First-principles data

We ran MACE-MPA-0 (machine-learned potential) on Al4NiCoO8 (F-43m) (remark: not the ground state) and found that its polycrystalline longitudinal sound velocity is 8.198 km s⁻¹, its vt (polycrystal) is 4.162 km s⁻¹ and its Debye temperature derived from elastic moduli is 649.0 K. When Pt7Y (Fm-3m) is calculated with PET-OMAD-S (machine-learned potential), the polycrystalline longitudinal sound velocity is 3.989 km s⁻¹, the vt (polycrystal) is 1.908 km s⁻¹ and the Debye temperature derived from elastic moduli is 254.5 K. We ran PET-OMAD-S (machine-learned potential) on PbAuAs (P2_13) and found that its polycrystalline longitudinal sound velocity is 2.865 km s⁻¹, its vt (polycrystal) is 1.126 km s⁻¹ and its Debye temperature derived from elastic moduli is 133.0 K. We ran MACE-MPA-0 (machine-learned potential) on NiH3 (Pm-3m) and found that its polycrystalline longitudinal sound velocity is 7.549 km s⁻¹, its vt (polycrystal) is 4.024 km s⁻¹ and its Debye temperature derived from elastic moduli is 802.0 K. When Na2NiS2 (Ibam) is calculated with PBEsol (remark: not the ground state), the polycrystalline longitudinal sound velocity is 4.503 km s⁻¹, the vt (polycrystal) is 2.229 km s⁻¹ and the Debye temperature derived from elastic moduli is 278.8 K. When Ni4PtPd2Fe (Pmmm) is calculated with PBEsol, the polycrystalline longitudinal sound velocity is 5.381 km s⁻¹, the vt (polycrystal) is 2.776 km s⁻¹ and the Debye temperature derived from elastic moduli is 401.3 K. When B1 strontium oxide is calculated with rigid-ion Morse (force field), the polycrystalline longitudinal sound velocity is 5.102 km s⁻¹, the vt (polycrystal) is 2.868 km s⁻¹ and the Debye temperature derived from elastic moduli is 369.3 K. Experiment gives it a longitudinal speed of sound of 5.77 km/s (rock salt, polycrystal), a transverse speed of sound of 3.43 km/s (rock salt, single crystal, 300 K, Hill average from single-crystal constants, ultrasonic pulse) and a Debye temperature of 446 K (rock salt, calorimetric, from very high temperature heat capacity). We ran HSE06 on ordered Ga0.2Al0.8P (I-4m2) (same cell size and shape as GaAl4As5) and found that its polycrystalline longitudinal sound velocity is 7.224 km s⁻¹, its vt (polycrystal) is 4.498 km s⁻¹ and its Debye temperature derived from elastic moduli is 520.0 K. We ran r²SCAN on Sr2CrO3H (Immm) (remark: not the ground state) and found that its polycrystalline longitudinal sound velocity is 6.561 km s⁻¹, its vt (polycrystal) is 3.850 km s⁻¹ and its Debye temperature derived from elastic moduli is 543.6 K. When Heusler Rh2MnSi is calculated with SevenNet-0 (machine-learned potential), the polycrystalline longitudinal sound velocity is 5.476 km s⁻¹, the vt (polycrystal) is 1.877 km s⁻¹ and the Debye temperature derived from elastic moduli is 267.0 K. When Cd7Ir3 (Im-3m) is calculated with SevenNet-l3i5 (machine-learned potential), the polycrystalline longitudinal sound velocity is 3.194 km s⁻¹, the vt (polycrystal) is 1.394 km s⁻¹ and the Debye temperature derived from elastic moduli is 168.9 K. When PbHgDy (F-43m) is calculated with MACE-MPA-0 (machine-learned potential), the polycrystalline longitudinal sound velocity is 2.218 km s⁻¹, the vt (polycrystal) is 0.803 km s⁻¹ and the Debye temperature derived from elastic moduli is 87.78 K. When EuCu2Al (R-3m) is calculated with r²SCAN, the polycrystalline longitudinal sound velocity is 3.988 km s⁻¹, the vt (polycrystal) is 2.209 km s⁻¹ and the Debye temperature derived from elastic moduli is 270.3 K. We ran MACE-MPA-0 (machine-learned potential) on AlIrMnNb (F-43m) and found that its polycrystalline longitudinal sound velocity is 5.104 km s⁻¹, its vt (polycrystal) is 2.572 km s⁻¹ and its Debye temperature derived from elastic moduli is 352.3 K. We ran SevenNet-0 (machine-learned potential) on LiMg2La (Fm-3m) and found that its polycrystalline longitudinal sound velocity is 3.674 km s⁻¹, its vt (polycrystal) is 1.623 km s⁻¹ and its Debye temperature derived from elastic moduli is 181.9 K. We ran MACE-MPA-0 (machine-learned potential) on CoNi3Se4 (P-43m) and found that its polycrystalline longitudinal sound velocity is 3.243 km s⁻¹, its vt (polycrystal) is 1.760 km s⁻¹ and its Debye temperature derived from elastic moduli is 219.8 K. We ran MACE-MPA-0 (machine-learned potential) on magnesium hexafluorotitanate (Fm-3m) and found that its polycrystalline longitudinal sound velocity is 6.880 km s⁻¹, its vt (polycrystal) is 3.780 km s⁻¹ and its Debye temperature derived from elastic moduli is 510.2 K. When NpCs2Br6 (Fm-3m) is calculated with r²SCAN (remark: not the ground state; doubtful), the polycrystalline longitudinal sound velocity is 2.000 km s⁻¹, the vt (polycrystal) is 1.103 km s⁻¹ and the Debye temperature derived from elastic moduli is 108.2 K. We ran r²SCAN on Al2Mn3Si (Cmmm) and found that its polycrystalline longitudinal sound velocity is 7.117 km s⁻¹, its vt (polycrystal) is 4.285 km s⁻¹ and its Debye temperature derived from elastic moduli is 604.5 K. We ran PBEsol on uranium dibismuthide (Pnma) and found that its polycrystalline longitudinal sound velocity is 2.913 km s⁻¹, its vt (polycrystal) is 1.544 km s⁻¹ and its Debye temperature derived from elastic moduli is 167.6 K. When RhCa8 (Fm-3m) is calculated with LDA, the polycrystalline longitudinal sound velocity is 4.158 km s⁻¹, the vt (polycrystal) is 2.192 km s⁻¹ and the Debye temperature derived from elastic moduli is 223.8 K. When Pd7Fe (Fm-3m) is calculated with LDA, the polycrystalline longitudinal sound velocity is 5.199 km s⁻¹, the vt (polycrystal) is 2.491 km s⁻¹ and the Debye temperature derived from elastic moduli is 346.9 K. When In3Li (Pm-3m) is calculated with SevenNet-l3i5 (machine-learned potential), the polycrystalline longitudinal sound velocity is 2.507 km s⁻¹, the vt (polycrystal) is 0.797 km s⁻¹ and the Debye temperature derived from elastic moduli is 93.84 K. We ran PBEsol on CoRh6Au (P4/mmm) (remark: not the ground state) and found that its polycrystalline longitudinal sound velocity is 5.652 km s⁻¹, its vt (polycrystal) is 3.035 km s⁻¹ and its Debye temperature derived from elastic moduli is 422.4 K. We ran PET-OMat-S (machine-learned potential) on InCuPdZr (F-43m) (same cell size and shape as TiPdCuIn) and found that its polycrystalline longitudinal sound velocity is 5.062 km s⁻¹, its vt (polycrystal) is 2.281 km s⁻¹ and its Debye temperature derived from elastic moduli is 303.3 K. When RhCu7 (Fm-3m) is calculated with PET-OMat-S (machine-learned potential), the polycrystalline longitudinal sound velocity is 4.919 km s⁻¹, the vt (polycrystal) is 2.384 km s⁻¹ and the Debye temperature derived from elastic moduli is 346.4 K. When AgSr2Sb (Fm-3m) is calculated with PBEsol, the polycrystalline longitudinal sound velocity is 3.573 km s⁻¹, the vt (polycrystal) is 2.111 km s⁻¹ and the Debye temperature derived from elastic moduli is 224.5 K. We ran MACE-MPA-0+D3(BJ) (machine-learned potential) on CaY2O4 (Fd-3m) and found that its polycrystalline longitudinal sound velocity is 6.308 km s⁻¹, its vt (polycrystal) is 3.148 km s⁻¹ and its Debye temperature derived from elastic moduli is 418.1 K. We ran r²SCAN on Pd3Ni3V2 (Fmmm) (same cell size and shape as V2Pd3Au3) (remark: doubtful) and found that its polycrystalline longitudinal sound velocity is 3.562 km s⁻¹, its vt (polycrystal) is 2.247 km s⁻¹ and its Debye temperature derived from elastic moduli is 292.9 K. We ran MACE-MPA-0 (machine-learned potential) on Lu2BaO4 (Fd-3m) and found that its polycrystalline longitudinal sound velocity is 4.383 km s⁻¹, its vt (polycrystal) is 2.061 km s⁻¹ and its Debye temperature derived from elastic moduli is 269.6 K. We ran SevenNet-l3i5 (machine-learned potential) on TiBa6O8 (Fm-3m) and found that its polycrystalline longitudinal sound velocity is 4.863 km s⁻¹, its vt (polycrystal) is 2.741 km s⁻¹ and its Debye temperature derived from elastic moduli is 329.0 K. When rock-salt titanium carbide (Fm-3m) is calculated with PET-MAD-S 1.6 (machine-learned potential), the polycrystalline longitudinal sound velocity is 9.994 km s⁻¹, the vt (polycrystal) is 6.053 km s⁻¹ and the Debye temperature derived from elastic moduli is 916.9 K. As measured, it has a longitudinal speed of sound of 10.03 km/s (298 K), a transverse speed of sound of 6.1 km/s (ceramic, 96% dense, pulse-echo ultrasonic) and a Debye temperature of 935 K (single crystal, 295 K, from elastic constants, ultrasonic coherent pulse/cw velocities along [110]).